Calculated properties

PBEsol run on orthorhombic V2Co3Ni (space group Cmmm), pressure: 10 GPa finished: volume = 10.4 Å3/atom
LDA run on AlP (space group Cmc21) finished: volume = 20.0 Å3/atom
HSE06 run on Rh3Al (space group P63/mmc) finished: volume = 13.5 Å3/atom
PBEsol run on tetragonal CuAgB2S4 (space group I-4), ε_biax = +2.4% in the (100) plane finished: volume = 15.1 Å3/atom
r2SCAN run on InGaPSb (space group P3m1), -3% biaxial strain in the (0001) plane finished: volume = 26.2 Å3/atom
BEEF-vdW run on orthorhombic Ag3Si (space group Cmmm) finished: volume = 17.8 Å3/atom
PET-MAD-S 1.6+D3(BJ) (machine-learned potential) run on orthorhombic iodine trifluoride (space group Cmc21), pressure: 1 GPa (remark: doubtful: this method may have relaxed the cell to another structure than the given one) finished: volume = 16.2 Å3/atom
r2SCAN run on Cs3Sc2AlSb3H3 (space group R3) finished: volume = 32.2 Å3/atom
CHGNet 0.3.0 (machine-learned potential) run on WAs2 (space group C2/m), -0.5% biaxial strain in the (001) plane finished: volume = 17.4 Å3/atom
PET-OMat-S (machine-learned potential) run on hexagonal Y3Pt2NiGa3 (space group P-62m) finished: volume = 19.3 Å3/atom
PBEsol run on orthorhombic Sr2Mg2PdPtSi4 (space group C222) finished: volume = 19.1 Å3/atom
PET-OMat-S (machine-learned potential) run on ZrHfNiSi3 (space group Amm2) finished: volume = 16.2 Å3/atom
PET-OMAD-S+D3(BJ) (machine-learned potential) run on chalcopyrite cadmium tin arsenide, +1% axial strain in the [110] direction finished: volume = 27.2 Å3/atom
LDA run on hexagonal LaPt2Al3 (space group P6/mmm) finished: volume = 17.9 Å3/atom
PET-OMat-S (machine-learned potential) run on rhombohedral Ba2PdLi (space group R3m) finished: volume = 40.5 Å3/atom
r2SCAN run on tetragonal AuGaTe2 (space group I-42d) finished: volume = 30.1 Å3/atom
r2SCAN run on monoclinic RuPt5Al6 (space group C2/m) finished: volume = 14.2 Å3/atom
PBEsol run on ZrCuIn (space group P63/mmc) finished: volume = 17.9 Å3/atom
optB88-vdW run on trigonal ordered PbSi0.25Ge0.75 (space group P3m1) finished: volume = 33.4 Å3/atom
HSE06 run on monoclinic Ta2Se3 (space group P21/m), ε_biax = -1.2% in the (100) plane finished: volume = 19.6 Å3/atom
HISS run on orthorhombic MgVO3 (space group Cmcm) finished: volume = 13.7 Å3/atom; vs experiment: MgVO3 (Cmmm): volume 13.88 Å³/atom (diffraction)
MACE-MPA-0 (machine-learned potential) run on monoclinic Ta2V2CN3 (space group Pm) finished: volume = 10.1 Å3/atom
PBEsol run on monoclinic AlB3N3P (space group Cm) finished: volume = 9.9 Å3/atom
MACE-MPA-0 (machine-learned potential) run on Ga4In2PSb5 (space group P3m1) finished: volume = 30.3 Å3/atom